DFT results

r2SCAN+U run on VMoO5 (space group P4/n) finished: largest atomic moment = 0.66 μB, magnetisation = 0.00 T, lead of parallel spins over the best other order = -13 meV per magnetic atom; vs observed: ordered moment = 0.41 μB (for V, 2 K, neutron powder diffraction)
HSE run on CuAu-ordered In0.5Al0.5As finished: theoretical least direct gap = 1.53 eV
Boltzmann transport with scattering in proportion to the density of states (r2SCAN's bands fitted to HSE06's, with spin-orbit coupling) run on ordered Hg0.5Cd0.5Te (space group I-42d), temperature: 600, bands: hse06, doping: 19 finished: Seebeck coefficient with 10¹⁹ electrons per cm³ at 600 K, with scattering in proportion to the density of states = -21 μV/K, Seebeck coefficient with 10¹⁹ holes per cm³ at 600 K, with scattering in proportion to the density of states = 248 μV/K
r2SCAN+rVV10 run on VReS4 (space group Pmma) finished: volume = 17.3 Å³/atom
HSE run on KNa4LiAlAs3 (space group P-1), temperature: 300 finished: lattice thermal conductivity along c at 300 K by the Boltzmann equation in HSE06 = 0.69 W/(m K)
Boltzmann equation in r2SCAN, with Lu's mass set to 88.9 run on Lu3O4Br (space group Cmcm), temperature: 300, mass of: Lu, mass: 88.9 finished: share of the lattice thermal conductivity that is tunnelling between modes at 300 K by the Boltzmann equation in r2SCAN, with one element's mass changed = 4.10 %, share of the heat-carrying phonons' scattering that is by four-phonon collisions at 300 K by the Boltzmann equation in r2SCAN, with one element's mass changed = 8.5 %, free path beyond which half of the heat is carried at 300 K by the Boltzmann equation in r2SCAN, with one element's mass changed = 14.2 nm, lattice thermal conductivity along a at 300 K by the Boltzmann equation in r2SCAN, with one element's mass changed = 8.49 W/(m K), lattice thermal conductivity along b at 300 K by the Boltzmann equation in r2SCAN, with one element's mass changed = 4.81 W/(m K), lattice thermal conductivity along c at 300 K by the Boltzmann equation in r2SCAN, with one element's mass changed = 7.47 W/(m K)
an independent-particle absorption spectrum (r2SCAN+U+rVV10) run on LuCuO3 (space group Pbcm) finished: limiting solar efficiency of a film 30 nm thick = 13.2 %
r2SCAN+U with the gap of HSE06, with independent particles run on CaCuO2 (space group Cmmm) finished: film's extinction coefficient k at 248 nm = 0.68, film's refractive index n at 248 nm = 2.24
r2SCAN+U run on CsCuO (space group I4/mmm) finished: energy of formation = -1.13 eV/atom
HSEsol run on Rb4LiSn8TeI3Br8Cl8 (space group P1) finished: energy of formation = -1.13 eV/atom
r²SCAN run on Hf3TaC4 (space group R-3m) finished: shear modulus = 213 GPa, Young's modulus = 504 GPa
r²SCAN run on Sn6GeAs7 (space group R-3) finished: net moment = 0.00 μB/atom
r2SCAN with the gap of HSE06, with independent particles run on Cu3InTe2I2 (space group P-4m2), gap: HSE06, wavelength: 248, period: 100, width: 27, height: 150 finished: film's refractive index n at 248 nm = 2.79, film's extinction coefficient k at 248 nm = 1.58
r²SCAN run on LaMnAsO6 (space group P312) finished: density = 5.50 g/cm³, energy above competing phases = 31 meV/atom, cohesive energy = 5.39 eV/atom
r²SCAN run on ordered W0.25Mo0.75Re (space group Pmm2) finished: net moment = 0.00 μB/atom
r2SCAN's bands fitted to HSE06's (with spin-orbit coupling) run on Sn3As4 (space group P-43m), temperature: 900, bands: hse06, carriers: holes, doping: 19 finished: band gap of the bands used, in HSE06 with spin-orbit coupling = 1.09 eV